Calculated properties

- AgSb2F12 (silver(II) hexafluoroantimonate) [P-1, triclinic], +0.8% biaxial strain in the (001) plane: HSE06+D3(BJ) calculated energy band gap 0.00 eV
- In2Al3N5 [C2/m], -1% biaxial strain in the (001) plane: GW (G0W0@r2SCAN) calculated energy band gap 3.15 eV
- Ba2Ga7Sn [P-4m2, tetragonal]: LDA calculated energy band gap 0.00 eV
- Sr2NbN3 [C2/c, monoclinic], +2% biaxial strain in the (001) plane: vdW-DF3-opt2 calculated energy band gap 2.38 eV
- Rb2CuPo2 [Ibam, orthorhombic]: HSE06 calculated energy band gap 0.00 eV
- SrRu2O6 [P-31m], +1.5% biaxial strain in the (11-20) plane, other dimensions held: HSE06 calculated energy band gap 0.00 eV [measured: unstrained SrRu2O6 (P-31m): band gap 0.4 eV (single crystal, 10 K, Ru L3 RIXS)]
- Sr2LaO3F [P4/nmm]: r²SCAN calculated energy band gap 2.33 eV
- Y4Sb3Bi [Cmmm, orthorhombic]: rMS-RPBEl calculated energy band gap 0.00 eV
- Hf5Si3 [P63/mcm, hexagonal]: mBEEF calculated energy band gap 0.00 eV
- Ag2P2Se7 [C2/m, monoclinic]: PBEsol calculated energy band gap 0.00 eV
- SrMoW5S8 [P1], at 5 GPa: PBEsol calculated energy band gap 0.00 eV
- YPtAlGe [Cmcm, orthorhombic], -4.5% biaxial strain in the (001) plane, other dimensions held: BEEF-vdW calculated energy band gap 0.00 eV